Simulation summary

compound; symmetry; functional; result; measured
LaTlSe2; R-3m; r²SCAN; "a-axis lattice thermal conductivity at room temperature (r2SCAN, phonon BTE) 1.26 W/mK; r2SCAN lattice thermal conductivity κ_L in the b direction at room temperature from the phonon Boltzmann equation 1.26 W/mK; lattice thermal conductivity along [001] at room temperature obtained by solving the BTE with r2SCAN force constants 0.77 W/mK; thermal-conductivity-weighted median phonon mean free path at room temperature from r2SCAN BTE calculations 4.6 nm; κ_L (avg., isotopically pure, 300 K, r2SCAN-BTE) 1.11 W/mK; r2SCAN BTE 4ph share of heat-carrying phonon scattering at room temperature 23.2 %"; -
CaGa2S4; Cccm; r²SCAN; "a-axis lattice thermal conductivity at room temperature (r2SCAN, phonon BTE) 5.44 W/mK; r2SCAN lattice thermal conductivity κ_L in the b direction at room temperature from the phonon Boltzmann equation 1.95 W/mK; lattice thermal conductivity along [001] at room temperature obtained by solving the BTE with r2SCAN force constants 1.89 W/mK; thermal-conductivity-weighted median phonon mean free path at room temperature from r2SCAN BTE calculations 20.1 nm; κ_L (avg., isotopically pure, 300 K, r2SCAN-BTE) 3.12 W/mK; r2SCAN BTE 4ph share of heat-carrying phonon scattering at room temperature 8.2 %"; -
cubic BAs; -; r²SCAN; "a-axis lattice thermal conductivity at room temperature (r2SCAN, phonon BTE) 1412.33 W/mK; r2SCAN lattice thermal conductivity κ_L in the b direction at room temperature from the phonon Boltzmann equation 1412.33 W/mK; lattice thermal conductivity along [001] at room temperature obtained by solving the BTE with r2SCAN force constants 1412.33 W/mK; thermal-conductivity-weighted median phonon mean free path at room temperature from r2SCAN BTE calculations 1301.4 nm; κ_L (avg., isotopically pure, 300 K, r2SCAN-BTE) 1660.36 W/mK; r2SCAN BTE 4ph share of heat-carrying phonon scattering at room temperature 24.0 %"; thermal conductivity = 1500 W/(m K) (295 K, nanosecond TDTR), thermal conductivity = 1200 W/(m K) (300 K)
Sc2TeSe2; Immm; r²SCAN; "a-axis lattice thermal conductivity at room temperature (r2SCAN, phonon BTE) 7.20 W/mK; r2SCAN lattice thermal conductivity κ_L in the b direction at room temperature from the phonon Boltzmann equation 6.67 W/mK; lattice thermal conductivity along [001] at room temperature obtained by solving the BTE with r2SCAN force constants 4.44 W/mK; thermal-conductivity-weighted median phonon mean free path at room temperature from r2SCAN BTE calculations 31.4 nm; κ_L (avg., isotopically pure, 300 K, r2SCAN-BTE) 6.19 W/mK; r2SCAN BTE 4ph share of heat-carrying phonon scattering at room temperature 15.2 %"; -
Ga3CuAs2Te2; P-4m2; r2SCAN+rVV10; "a-axis lattice thermal conductivity at room temperature (r2SCAN, phonon BTE) 15.66 W/mK; r2SCAN lattice thermal conductivity κ_L in the b direction at room temperature from the phonon Boltzmann equation 15.66 W/mK; lattice thermal conductivity along [001] at room temperature obtained by solving the BTE with r2SCAN force constants 9.88 W/mK; thermal-conductivity-weighted median phonon mean free path at room temperature from r2SCAN BTE calculations 95.5 nm; κ_L (avg., isotopically pure, 300 K, r2SCAN-BTE) 14.10 W/mK; four-phonon contribution to the total scattering rate of heat-carrying phonons at room temperature (dispersion-corrected r2SCAN) 12.3 %"; -
chalcopyrite MgSiAs2; -; r2SCAN+rVV10; "a-axis lattice thermal conductivity at room temperature (r2SCAN, phonon BTE) 19.69 W/mK; r2SCAN lattice thermal conductivity κ_L in the b direction at room temperature from the phonon Boltzmann equation 19.69 W/mK; lattice thermal conductivity along [001] at room temperature obtained by solving the BTE with r2SCAN force constants 19.88 W/mK; thermal-conductivity-weighted median phonon mean free path at room temperature from r2SCAN BTE calculations 220.3 nm; κ_L (avg., isotopically pure, 300 K, r2SCAN-BTE) 19.98 W/mK; r2SCAN BTE 4ph share of heat-carrying phonon scattering at room temperature 10.7 %"; -
Sc3InSe6; R3; r²SCAN; "a-axis lattice thermal conductivity at room temperature (r2SCAN, phonon BTE) 1.69 W/mK; r2SCAN lattice thermal conductivity κ_L in the b direction at room temperature from the phonon Boltzmann equation 1.69 W/mK; lattice thermal conductivity along [001] at room temperature obtained by solving the BTE with r2SCAN force constants 2.21 W/mK; thermal-conductivity-weighted median phonon mean free path at room temperature from r2SCAN BTE calculations 28.3 nm; κ_L (avg., isotopically pure, 300 K, r2SCAN-BTE) 1.88 W/mK; r2SCAN BTE 4ph share of heat-carrying phonon scattering at room temperature 7.0 %"; -
NbBiO4; P-1; r²SCAN; "a-axis lattice thermal conductivity at room temperature (r2SCAN, phonon BTE) 2.01 W/mK; r2SCAN lattice thermal conductivity κ_L in the b direction at room temperature from the phonon Boltzmann equation 1.91 W/mK; lattice thermal conductivity along [001] at room temperature obtained by solving the BTE with r2SCAN force constants 1.71 W/mK; thermal-conductivity-weighted median phonon mean free path at room temperature from r2SCAN BTE calculations 14.0 nm; κ_L (avg., isotopically pure, 300 K, r2SCAN-BTE) 1.87 W/mK; r2SCAN BTE 4ph share of heat-carrying phonon scattering at room temperature 12.0 %"; -